Crystal & Space group & Case & Method & Remark & Computed smallest valence-to-conduction band gap at the same k-point [eV] & measured \\
\hline
Sn4S7Se & P3m1 & - & PBE0@PBE & - & 2.608 & - \\
GaAl$_{5}$P$_{2}$Sb$_{4}$ & Cm, #8 & - & HSE06@PBE & - & 1.063 & - \\
K2NaGaP2 & Ibam & - & HSE06@PBE & - & 2.006 & - \\
GeO$_{2}$ (germanium(IV) oxide) & P2$_{1}$3, #198 & - & HSE06@PBE & - & 5.197 & GeO2 (rutile, P42/mnm): band gap = 4.68 eV (10 K, optical absorption) \\
GeBiSb$_{3}$Te$_{7}$ & P3m1, #156 & +3% biaxial strain in the (0001) plane & DFT-PBE & doubtful: the gap is so narrow that the bands may be crossed or inverted & 0.083 & - \\
GaAl$_{2}$N$_{3}$ & Cm, #8 & Cm order with 39% unlike pairs & DFT-PBE & - & 3.109 & GaAl2N3 (alloy, P63mc): band gap = 4.87 eV (film, optical transmittance and reflectance) \\
Ba2SnTiO6 & P4mm & +3% shear strain between [001] and [100] & HSE03 & - & 4.345 & - \\
CdAl$_{2}$GeO$_{6}$ & R3, #146 & +1.5% shear strain between [1-100] and [11-20] & HSE06@PBE & - & 4.256 & - \\
PtSSe & - & freestanding sheet, -1.5% biaxial strain in its plane & GFN1-xTB (tight binding) & - & 1.386 & - \\
ZrSnS$_{4}$ & - & freestanding sheet & DFT (r2SCAN) & - & 1.216 & - \\
monoclinic hafnium(IV) oxide & P2$_{1}$/c, #14 & +1.5% biaxial strain in the (001) plane & vdW-DF-cx & - & 3.984 & unstrained HfO2 (monoclinic, P21/c): smallest direct gap = 5.61 eV (powder, 300 K, diffuse reflectance) \\
alpha-stannous sulfide & - & - & GW (G0W0@PBE) & - & 1.373 & smallest direct gap = 1.3 eV (alpha-SnS, orthorhombic Pnma, single crystal, 300 K, spectroscopic ellipsometry) \\